DFT results

Compound  Symmetry  System  Theory  Result  lab value
WRu2Si  Fm-3m  non-spin-polarized  r²SCAN  cell volume per atom 13.8 Å³/atom  -
LaTlS4  P4/nbm  -  r²SCAN  density 5.12 g/cm3; energy relative to the most stable decomposition products 30 meV/atom; cohesive energy of the solid 4.13 eV per atom  -
MnSrO3  R-3m  -  r2SCAN+U  cell volume per atom 11.9 Å³/atom  MnSrO3 (P63/mmc): volume = 11.64 Å³/atom (diffraction)
Ru3ZrB  Pm-3m  -  r²SCAN  modulus of rigidity (G) 151.4 GPa; Young's modulus E 379 GPa  -
Fe2O3  C2  -  r2SCAN+U  noncollinear (NCL) energy gain ΔE vs. the lowest collinear (CL) state 0.0 meV per magnetic atom; non-collinear energy gain ΔE at fixed cell and atomic positions 0.0 meV per magnetic atom; noncoplanar energy gain ΔE vs. the lowest collinear or coplanar spin arrangement 0.0 meV per magnetic atom; stabilization energy of the most stable spin configuration found, collinear or not, relative to the trial's own configuration 0.0 meV per magnetic atom; net magnetisation per magnetic atom with non-collinear spins allowed 1.25 μ_B; magnetization allowing for noncollinear spins 0.53 T  -
ScTlO2  R-3m  non-spin-polarized  r2SCAN+rVV10  calculated energy band gap 1.10 eV  -
Re2Os4Ir3Be6  I4/mmm  -  r²SCAN  modulus of rigidity (G) 161 GPa; Young's modulus E 408 GPa  -
VOF  Pmn21  -  GGA-PBE  cell volume per atom 11.2 Å³/atom  -